Simulation summary

| Crystal | Space group | Case | Theory | Remark | Result | measured |
|---|---|---|---|---|---|---|
| ScFe6Ge6 | P6/mmm | - | PBE | - | maximum spin magnetic moment on a single atom 1.850 μ_B | ordered moment = 1.52 μB (for Fe, 2 K, powder neutron diffraction) |
| LaCrO3 | Pm-3m | - | PBE | not the ground state | maximum spin magnetic moment on a single atom 2.816 μ_B | LaCrO3 (perovskite, Pnma): ordered moment = 2.8 μB (for Cr) |
| Ca3MnO4 | P4/mmm | - | LDA | not the ground state | maximum spin magnetic moment on a single atom 4.767 μ_B | - |
| Eu₂Pd₂Sn | P4/mbm | - | PBE+U | - | maximum spin magnetic moment on a single atom 6.730 μ_B | - |
| La₂FeAlO₆ | P4/mmm | - | PBE | doubtful | maximum spin magnetic moment on a single atom 2.198 μ_B | - |
| LiYMnO₄ | Pnma | - | PBE+U | - | maximum spin magnetic moment on a single atom 2.940 μ_B | - |
| NaCrSe2 | C2/m | at 3 GPa | PBEsol | not the ground state | maximum spin magnetic moment on a single atom 2.701 μ_B | NaCrSe2 (R-3m) at ambient pressure: ordered moment = 2.36 μB (for Cr, powder neutron diffraction) |
| Sr₃CaNi₂O₆ | Cm | - | r2SCAN | - | maximum spin magnetic moment on a single atom 1.520 μ_B | - |
| rutile-type vanadium(II) fluoride | - | ε_biax = +1% in the (001) plane, all other strains zero | TPSS | - | maximum spin magnetic moment on a single atom 2.683 μ_B | - |
| perovskite InCrO₃ | - | - | r2SCAN | not the ground state | maximum spin magnetic moment on a single atom 2.406 μ_B | ordered moment = 2.5 μB (for Cr, at 1.5 K, by neutron diffraction, on a polycrystal) |
| nickel | Fm3̄m | - | PBEsol | - | maximum spin magnetic moment on a single atom 0.701 μ_B; S-wave velocity of the polycrystalline material 3.421 km s⁻¹; Θ_D (elastic) 520.7 K | ordered moment = 0.6 μB (fcc, for Ni, 0 K, neutron diffraction), transverse speed of sound = 2960 m/s (from measured elastic properties), Debye temperature = 450 K (face-centered cubic, calorimetric, low-temperature specific heat) |
| CrNiAs | P6̄2m | - | PBEsol | - | maximum spin magnetic moment on a single atom 2.731 μ_B | ordered moment = 1.25 μB (powder, for Cr, neutron diffraction) |